ZnSnO<sub>3</sub> in C2/m | DFT (LDA) | electron effective mass 0.22 m_e
Ti<sub>4</sub>MoCu<sub>3</sub> in P4/mmm | AM05 | density of states within about 0.2 eV of the Fermi level 1.401 states/eV per atom | spin polarisation near the Fermi level -0.34 % | largest spin moment on one atom 0.107 μB
Hf<sub>3</sub>ZrCN<sub>3</sub> in Pm-3m, biaxially strained by +0.8% in the (110) plane | DFT (LDA) | density of states within about 0.2 eV of the Fermi level 0.279 states/eV per atom
Sn<sub>3</sub>Si<sub>5</sub>GeC<sub>3</sub> in Cm, biaxially strained by +1.5% in the (001) plane | PET-OMAD-S (machine-learned potential) (remark: without LO-TO splitting) | highest zone-center phonon 710 cm-1
MgLa<sub>2</sub>SiO<sub>6</sub> in R-3 | DFT-PBEsol | static dielectric constant 25.1
MgRhNiIn in F-43m | MS-B86bl | volume 15.2 Å³/atom
Ti<sub>2</sub>Si in P6<sub>3</sub>/mmc | MACE-MPA-0 (machine-learned potential) | volume 15.2 Å³/atom
In4AlAsP4 in R3m | DFT-HSE06 | calculated smallest direct gap 1.278 eV
N in P6<sub>3</sub>/mmc, uniaxial ε_[11-20] = +4.5%, ε<sub>⊥</sub> = 0 | HSE06+D3 (remark: without LO-TO splitting) | highest zone-center phonon 2555 cm-1 [measured: unstrained N2 (Pa-3): highest zone-centre phonon = 2328 cm⁻¹ (Raman)]
TiWCu in I4mm | optB88-vdW | lowest optical phonon at the zone centre (negative if imaginary) 156.9 cm⁻¹
Li<sub>2</sub>TlPO<sub>4</sub> in I-42m, [100] axis strained uniaxially by -1.5% | DFT-r2SCAN (remark: without LO-TO splitting) | highest zone-center phonon 985 cm-1
MgTe<sub>2</sub> in I4/mcm | DFT-HSE06 | density of states within about 0.2 eV of the Fermi level 0.077 states/eV per atom